Computed values

Formula  Space group  Case  Method  Mean atomic volume [Å³/atom]  expt.
PdAl  P213  -  MS1  14  -
CsKIn2Pb2  P4mm  -  SOGGA  36  -
intermetallic TaPd₂Ni  P4/mmm  -1.2% biaxial strain parallel to (001)  DFT-r2SCAN  14  -
CdZn2S2Se  I-4m2  at 1 GPa  DFT-PBEsol  22  -
Cd₃Hg₃Se₂S₄  Cm  -  HISS  26  -
ordered Hg₀.₅Cd₀.₅S₀.₅Se₀.₅  P6₃mc  -  DFT-r2SCAN  27  -
hexagonal Ga2S3  P61  +2% biaxial strain in the (11-20) plane  PET-OMat-S (machine-learned potential)  24  unstrained Ga2S3 (Cc): volume = 21.34 Å³/atom (294 K, diffraction)
Sn₆SiO₈  F-43m  -  DFT-r2SCAN  19  Sn6SiO8 (P63mc): volume = 18.77 Å³/atom (diffraction)
silver aluminum selenide (AgAlSe₂)  P3m1  -1.5% strain applied along the [1-100] axis  DFT-PBEsol  21  unstrained AgAlSe2 (I-42d): volume = 23.83 Å³/atom (diffraction)
Be2SbN3  Cmc21  at 10 GPa  DFT-PBEsol  9  -
magnesium calcium nickel phosphide (MgCaNi₂P₂)  P-3m1  -  DFT-r2SCAN  15  -
intermetallic LiTaIrGa  F-43m  -  DFT-PBEsol  14  -
LuAgSeTe  R-3m  -  DFT-HSE06  27  -
intermetallic TiCoRhCu  F-43m  -  DFT-PBEsol  13  -
ZB GaAs  -  +2.4% strain applied along the [111] axis  DFT (LDA)  23  unstrained GaAs (F-43m): volume = 22.59 Å³/atom (diffraction)
ordered Mg₀.₂₅Hg₀.₂₅Zn₀.₅Te  Cm  -  DFT-PBEsol  31  -